Computed values

Formula; Symmetry; Case; Functional; Remark; Computed minimum direct band gap [eV]; experiment
In2PAs; P-4m2; +4.5% uniaxial strain along [001]; HSE; -; 0.711; -
4H-SiC; -; under biaxial strain of +0.8% in the (0001) plane; HSE06@PBE; -; 4.421; unstrained SiC (3C, F-43m): smallest direct gap = 6.0 eV (298 K)
Al1 Ga1 In1 P3; P3m1; -; GW (G0W0 from PBE); -; 1.850; -
β-Nb3Br8; -; under biaxial strain of -1% in the (0001) plane; PBE+D3(BJ); doubtful: the gap is so narrow that the bands may be crossed or inverted; 0.055; unstrained Nb3Br8 (layer-dimerized low-temperature phase, R-3m): optical gap = 0.37 eV (single crystal, FTIR transmission spectroscopy)
Mg2 O3 Zn1; P-3m1; -0.5% uniaxial deformation along [0001]; HSE; -; 5.097; -
Mo2 S1 Se2 Te1; P3m1; at 2 gigapascals; GGA-PBE; -; 0.894; -
ordered PbS0.25Se0.75; Pmmm; -; HSE; -; 0.800; -
ordered GeS0.25Se0.75; Pm; [010] axis strained by -2.25%, remaining dimensions unchanged; HSE06@PBE; doubtful: the step to a band edge, which was taken from another method's bands, may not hold here; 1.279; -